optB88-vdW predicts that AlB2-type tantalum diboride (under uniaxial strain of +3.6% in the [11-20] direction) has a density of states within about 0.2 eV of the Fermi energy of 0.345 states/eV per atom, a Fermi-surface average of vF of 8.353 10⁵ m/s, an E_strain of 16.23 meV per atom and a longitudinal stress in uniaxial tension (+) or compression (−) of 14.53 GPa.

LAK gives rock-salt cobaltous oxide (remark: not the ground state) a density of states within about 0.2 eV of the Fermi energy of 1.755 states/eV per atom, a Fermi-surface average of vF of 0.881 10⁵ m/s, a spin polarisation near the Fermi level of -99.99 % and a max. atomic spin moment ms of 2.702 μB. Experiment gives it an ordered moment of 3.98 μB (for Co).

HSE gives ScIn3AlN5 (space group Imm2) (under biaxial strain of +1% in the (001) plane) a cell length a of 3.465 Å, a unit-cell edge length b of 3.464 Å, a c of 23.64 Å, a volumetric mass density of 5.694 g/cm³, an average nearest-neighbour interatomic distance of 2.079 Å and a smallest first-neighbour distance of nitrogen of 1.953 Å.

r²SCAN+rVV10 predicts that PtIrGeSi (space group Pm) (under biaxial strain of +1.5% in the (010) plane) has a calculated band-gap energy of 0.00 eV.

HSE predicts that ZrMo2SiC4 (space group P3m1) (under biaxial strain of -0.5% in the (11-20) plane) has a density of states within about 0.2 eV of the Fermi energy of 0.227 states/eV per atom.

r²SCAN gives In4Al2NSb5 (space group Pm) a Sb-site bond length averaged over the 4 nearest neighbours of 2.762 Å.

GGA-PBEsol predicts that Ge4SeTe3 (space group Cm) has a B0 of 45 GPa.

GGA-PBEsol predicts that Hg3Cd3SSe5 (space group P3m1) has a ΔHf of -0.37 eV/atom.

rVV10 gives C5H11NO2 (space group P21/c) (pressurized to 6 GPa) (remark: without LO-TO splitting) an ω_max(Γ) of 3428 cm^-1.

GGA-PBEsol predicts that Ir5Co (space group Amm2) (↑↑↓↓ spin order) has an average nearest-neighbour interatomic distance of 2.649 Å.

GGA-PBEsol gives YDS (space group Fd-3m) a B0 of 235 GPa. When Y2Si2O7 (γ, P21/c) is measured, the bulk modulus is 112 GPa (ceramic).

r²SCAN predicts that Fe5Pb (space group P4/mmm) has a polycrystalline transverse sound velocity of 1.776 km/s and a θD^el of 245.0 K.